Calculated properties

We ran DFT-PBE on tetragonal zirconium oxysulfide(100) (P4/nmm) (5.4 Å film) and found that its theoretical Eg is 1.67 eV. When PdSn(010) (Pnma) (7.8 Å film) is calculated with DFT-PBEsol, the theoretical Eg is 0.00 eV. Measurements on bulk PdSn (B31, Pnma) find a band gap of 0 eV (a metal, no gap). When the (11-20) surface of PdSe (P63/mmc) (3.9 Å film) is calculated with DFT-PBEsol, the theoretical Eg is 0.00 eV. When PdSe (B34, P42/m) is measured, the band gap is 0.2 eV (polycrystal, thermal gap, n-type). When MgBi₂O₆ (P4₂/mnm) is calculated with HSE03, the theoretical Eg is 0.82 eV. In the lab, MgBi2O6 (P42/mnm) shows a band gap of 1.66 eV (trirutile, powder, UV-Vis diffuse reflectance). We ran DFT (r2SCAN) on the (010) surface of Ta2O5 (Pmmn) (13.0 Å film) (remark: doubtful: the cell's symmetry or starting geometry may have kept it from a lower structure) and found that its theoretical Eg is 1.38 eV. Measurements on bulk Ta2O5 (Amm2) find a band gap of 4.0 eV (powder, diffuse reflectance). When body-centered cubic molybdenum(001) (9.4 Å film) is calculated with DFT (r2SCAN), the theoretical Eg is 0.00 eV. As measured, bulk Mo (Im-3m) has a band gap of 0 eV (a metal, no gap). We ran PBE+D4 on EuGe2-type calcium disilicide(11-20) (P-3m1) (11.6 Å film) and found that its theoretical Eg is 0.00 eV. Experimentally, bulk CaSi2 (6-layer polytype, R-3m) has a band gap of 0 eV (metallic, no gap). We ran DFT-PBEsol on monoclinic zirconium dioxide(001) (P2₁/c) (5.2 Å film) and found that its theoretical Eg is 3.96 eV. In the lab, bulk ZrO2 (P21/c) shows a band gap of 5.5 eV.